Formula & Symmetry & measured & Functional & Remark & Result \\
\hline
rhombohedral CGe$_4$PbSi$_4$ & R3m & - & r2SCAN meta-GGA & - & theoretical density 4.980 g/cm^3; mean NN distance 2.294 Å; a-axis length 3.857 Å; c-axis lattice parameter 48.29 Å; average distance from the Pb site to its 4 nearest neighbors 2.629 Å \\
Ga3InSb4 & P3m1 & - & DFT (PBEsol) & - & theoretical density 5.626 g/cm^3; mean NN distance 2.669 Å; a-axis length 4.373 Å; c-axis lattice parameter 14.45 Å; average distance from the In site to its 4 nearest neighbors 2.767 Å \\
monoclinic ITa$_2$ & C2/m & - & r2SCAN meta-GGA & - & theoretical density 12.65 g/cm^3; mean NN distance 2.730 Å; a-axis length 5.484 Å; lattice constant b 3.512 Å; c-axis lattice parameter 6.704 Å; lattice parameter β (conventional cell) 96.13 degrees \\
tetragonal KO$_6$Sn$_2$Y & P4/mmm & - & r2SCAN meta-GGA & - & theoretical density 5.874 g/cm^3; mean NN distance 2.168 Å; a-axis length 4.016 Å; c-axis lattice parameter 8.087 Å; average distance from the Sn site to its 6 nearest neighbors 2.031 Å \\
C49 titanium disilicide & - & density 3.85 g/cm³ (C49, X-ray); TiSi2 (Cmcm): a = 3.55, b = 13.49, c = 3.55 Å (film, X-ray diffraction, on the paper's own axes) & DFT (PBEsol) & - & theoretical density 4.139 g/cm^3; mean NN distance 2.486 Å; a-axis length 3.518 Å; lattice constant b 13.35 Å; c-axis lattice parameter 3.556 Å; minimum Ti–neighbor distance d$_{min}$ 2.564 Å \\
GeAs2S2Te2 & I-4m2 & - & DFT (PBE) & - & theoretical density 5.364 g/cm^3; mean NN distance 2.700 Å; a-axis length 5.670 Å; c-axis lattice parameter 10.43 Å; average distance from the As site to its 6 nearest neighbors 2.805 Å \\
cubic GeMn$_2$O$_4$ & Fd-3m & GeMn2O4 (δ, Sr2PbO4 type, Pbam): density 5.68 g/cm³ (X-ray density) & DFT (PBE) & not the ground state & theoretical density 5.092 g/cm^3; mean NN distance 1.925 Å; a-axis length 8.632 Å; average distance from the Mn site to its 6 nearest neighbors 2.186 Å \\
WAs & I41md & - & r2SCAN meta-GGA & - & theoretical density 13.22 g/cm^3; mean NN distance 2.555 Å; a-axis length 3.356 Å; c-axis lattice parameter 11.54 Å; average distance from the W site to its 6 nearest neighbors 2.558 Å \\
orthorhombic HfO$_5$W & Pmc2$_1$ & - & rev-vdW-DF2 & - & theoretical density 6.473 g/cm^3; mean NN distance 1.859 Å; a-axis length 3.528 Å; lattice constant b 11.61 Å; c-axis lattice parameter 5.540 Å; average distance from the Hf site to its 4 nearest neighbors 1.968 Å \\
trigonal S$_3$Sn$_2$Te & P3m1 & - & PBE+D3(BJ) & - & theoretical density 5.421 g/cm^3; mean NN distance 2.723 Å; a-axis length 3.564 Å; c-axis lattice parameter 12.84 Å; average distance from the Sn site to its 6 nearest neighbors 2.797 Å \\
tetragonal magnesium chloride (MgCl$_2$) & I-42d & MgCl2 (hexagonal, R-3m): density 2320 kg/m³ (298 K) & DFT (PBE) & - & theoretical density 1.594 g/cm^3; mean NN distance 2.361 Å; a-axis length 6.199 Å; c-axis lattice parameter 10.32 Å; average distance from the Mg site to its 4 nearest neighbors 2.361 Å \\
rhombohedral AsBa$_2$S$_6$Ta & R-3 & - & DFT (PBE) & - & theoretical density 4.954 g/cm^3; mean NN distance 2.603 Å; a-axis length 7.085 Å; c-axis lattice parameter 16.72 Å; average distance from the As site to its 6 nearest neighbors 2.560 Å \\
orthorhombic BaCaZr$_{2}$O$_{6}$ & Amm2 & - & DFT-LDA & - & theoretical density 5.388 g/cm^3; mean NN distance 2.134 Å; a-axis length 8.205 Å; lattice constant b 5.795 Å; c-axis lattice parameter 5.909 Å; average distance from the Ca site to its 11 nearest neighbors 2.852 Å \\
hexagonal AlGaInP$_3$ & P6$_3$mc & - & r2SCAN meta-GGA & - & theoretical density 3.808 g/cm^3; mean NN distance 2.396 Å; a-axis length 3.955 Å; c-axis lattice parameter 19.60 Å; average distance from the P site to its 4 nearest neighbors 2.433 Å \\
tetragonal AuBi$_2$Ga & P4/mmm & - & DFT (PBE) & - & theoretical density 11.35 g/cm^3; mean NN distance 3.197 Å; a-axis length 5.070 Å; c-axis lattice parameter 3.897 Å; average distance from the Au site to its 12 nearest neighbors 3.327 Å \\
monoclinic AsB$_2$Sb & Pm & - & r2SCAN meta-GGA & - & theoretical density 5.691 g/cm^3; mean NN distance 2.119 Å; a-axis length 6.166 Å; lattice constant b 3.557 Å; c-axis lattice parameter 8.714 Å; lattice parameter β (conventional cell) 90.02 degrees \\